DFT results

When MnP-type ZrTe in Pnma, orthorhombic is calculated with DFT-PBE, the cell volume per atom is 24.7 Å3/atom. Experimentally, it has a volume of 24.20 Å³/atom (293 K, diffraction).
We ran DFT (LDA) on monoclinic ordered Sc0.5In0.5N in C2/m, monoclinic ((001) in-plane biaxial strain of +2.25%, no out-of-plane cell relaxation) and found that its average in-plane stress (tensile positive) is 10.37 GPa.